DFT results

NiRuOF7 (C2/m) (pH: 7) was studied in a Pourbaix diagram (r2SCAN+U, with tabulated energies of ions and oxides), where its driving force to decompose in water at pH 7 and 1.23 V equals 0.62 eV per atom, its share of its atoms other than O and H that dissolve or leave as gas at pH 7 and 1.23 V equals 78 % and its volume of the solids with oxygen that it turns into at pH 7 and 1.23 V, over its own equals 0.4.
Within a Pourbaix diagram (r2SCAN, with tabulated energies of ions and oxides), YNi2Si2 (I4/mmm) (pH: 7) is found to have a driving force to decompose in water at pH 7 and 1.23 V of 5.69 eV per atom, a share of its atoms other than O and H that dissolve or leave as gas at pH 7 and 1.23 V of 100 % and a volume of the solids with oxygen that it turns into at pH 7 and 1.23 V, over its own of 0.0.
rhombohedral LiMnPO4·6H2O (R3, no. 146) (pH: 7) was studied in a Pourbaix diagram (r2SCAN+U+rVV10, with tabulated energies of ions and oxides), where its driving force to decompose in water at pH 7 and 1.23 V equals 0.05 eV per atom, its share of its atoms other than O and H that dissolve or leave as gas at pH 7 and 1.23 V equals 67 % and its volume of the solids with oxygen that it turns into at pH 7 and 1.23 V, over its own equals 0.1.
Within a Pourbaix diagram (r2SCAN+U, with tabulated energies of ions and oxides), trigonal cobalt palladium chloride Co2PdCl6 (P-3m1, no. 164) (pH: 7) is found to have a driving force to decompose in water at pH 7 and 1.23 V of 0.56 eV per atom, a share of its atoms other than O and H that dissolve or leave as gas at pH 7 and 1.23 V of 67 % and a volume of the solids with oxygen that it turns into at pH 7 and 1.23 V, over its own of 0.4.
Within a Pourbaix diagram (r2SCAN+D4, with tabulated energies of ions and oxides), triclinic Ag2CO3 (P1, no. 1) (pH: 7) is found to have a driving force to decompose in water at pH 7 and 1.23 V of 0.12 eV per atom, a share of its atoms other than O and H that dissolve or leave as gas at pH 7 and 1.23 V of 100 % and a volume of the solids with oxygen that it turns into at pH 7 and 1.23 V, over its own of 0.0.